With hybrid DFT (HSE06), we obtain for bismuth tantalate [I4$_1$/a] a calculated smallest direct gap of 4.836 eV. In experiments on BiTaO4 (P-1), the band gap is 2.77 eV (powder, UV-visible diffuse reflectance).

Calculations on CsLaLuF$_7$ [Amm2] with DFT (PBEsol) yield a bulk modulus of 54 GPa.

With DFT (PBEsol), we obtain for MgZnO$_2$ [P6$_3$mc] (at a pressure of 3 GPa) (remark: without LO-TO splitting) a top optical phonon of 647 cm⁻¹.

With DFT (PBEsol), we obtain for VInO$_3$ [R$\bar{3}$] (remark: doubtful: the k-mesh, or the interpolation on it, may be too coarse) a shear modulus (Hill average) of 51.99 GPa, a Young's modulus (Hill average) of 142.9 GPa, an elastic constant C11 of 265.4 GPa, an elastic constant C12 of 188.1 GPa, an elastic constant C13 of 146.0 GPa and an elastic constant C33 of 235.6 GPa.